- Ge3Sb2O9 in No. 176: HSE06+D3 volume 15 Å³ per atom [observed: volume 14.83 Å³/atom (diffraction)]
- Ca2Pd2Ge in No. 15: DFT-r2SCAN volume 21 Å³ per atom
- K3SbS3 in P213: DFT-r2SCAN volume 31 Å³ per atom
- BaSi in Cmcm: DFT-r2SCAN volume 32 Å³ per atom [observed: volume 30.97 Å³/atom (diffraction)]
- stannite Cu2CdSiTe4 in No. 121: DFT-r2SCAN volume 28 Å³ per atom
- CaAg2O4 in No. 88: r2SCAN+U volume 13 Å³ per atom
- Zr2AsSe in No. 160: DFT-r2SCAN volume 20 Å³ per atom
- As2S5 in No. 14: DFT-r2SCAN volume 28 Å³ per atom
- Ni2TiSi in No. 225: DFT-r2SCAN volume 12 Å³ per atom
- Sc3MnNi8 in R3m: DFT-r2SCAN volume 13 Å³ per atom
- Ti2SnO6 in No. 58: r2SCANh volume 11 Å³ per atom
- Zr5In3 in No. 193: DFT-r2SCAN volume 23 Å³ per atom
- BaMnS2 in Pnma: r2SCAN+rVV10 volume 25 Å³ per atom
- Ba3Co2O9 in No. 167: DFT-r2SCAN volume 13 Å³ per atom
- marcasite FeTe2: DFT-r2SCAN volume 21 Å³ per atom [observed: volume 21.44 Å³/atom (diffraction)]
- Sr4As2O in No. 139: DFT-PBEsol volume 27 Å³ per atom
- FePSe in P21/c: DFT-r2SCAN volume 14 Å³ per atom
- MgZnTeSe in No. 156: DFT-r2SCAN volume 28 Å³ per atom
- epsilon-FeO(OH) in No. 31: r2SCAN+U volume 8 Å³ per atom [observed: volume 8.19 Å³/atom (diffraction)]
- Ag5GaSn in No. 15: DFT-r2SCAN volume 18 Å³ per atom
- SrYGa3O7 in Cmm2: r2SCAN+rVV10 volume 14 Å³ per atom
- eta-Ti3NiAl2N: DFT-r2SCAN volume 13 Å³ per atom [observed: volume 13.12 Å³/atom (diffraction)]
- Sr2ZnAl7 in No. 115: DFT-r2SCAN volume 22 Å³ per atom
- ZnSe in No. 186: DFT-r2SCAN volume 23 Å³ per atom [observed: ZnSe (F-43m): volume 22.76 Å³/atom (diffraction)]